Experimentally, AlSb (F-43m) has a volume of 28.86 Å³/atom (diffraction). We ran DFT-PBE on wurtzite AlSb in P63mc and found that its V/N is 30.2 Å³/atom.

Experiment gives unstrained LiIO3 (P63) a volume of 13.44 Å³/atom (diffraction). We ran DFT (LDA) on hexagonal lithium iodate (+3% strain applied along the [0001] axis) and found that its V/N is 12.3 Å³/atom.

We ran DFT-PBE on LuAlO<sub>3</sub> in P-3m1 and found that its V/N is 10.9 Å³/atom.

When Hf<sub>2</sub>Zr<sub>3</sub>O<sub>10</sub> in C2/m is calculated with DFT-PBEsol, the V/N is 10.7 Å³/atom.

When Pd<sub>4</sub>GeSn in P-6m2 is calculated with MACE-MPA-0 (machine-learned potential), the V/N is 16.4 Å³/atom.

We ran DFT (LDA) on Al3NPSb in P3m1 (+1.5% uniaxial strain along [11-20]) and found that its V/N is 18.9 Å³/atom.

When InAl<sub>2</sub>N<sub>3</sub> in I4/mmm is calculated with DFT-PBEsol, the V/N is 10.0 Å³/atom.

When SnS2 in I-42d is calculated with MACE-MPA-0 (machine-learned potential), the V/N is 29.7 Å³/atom.

We ran DFT-PBEsol on MnCd<sub>3</sub>Te<sub>4</sub> in Pmm2 ((001)-plane biaxial strain: +3%) and found that its V/N is 33.4 Å³/atom.

We ran DFT-PBEsol on BiBa<sub>4</sub>Sb in Cmcm and found that its V/N is 44.3 Å³/atom.

We ran SevenNet-l3i5 (machine-learned potential) on TiZr<sub>2</sub>HfO<sub>8</sub> in Cmmm and found that its V/N is 12.5 Å³/atom.

We ran revPBE on NbTaC<sub>2</sub> in P4/mmm and found that its V/N is 11.3 Å³/atom.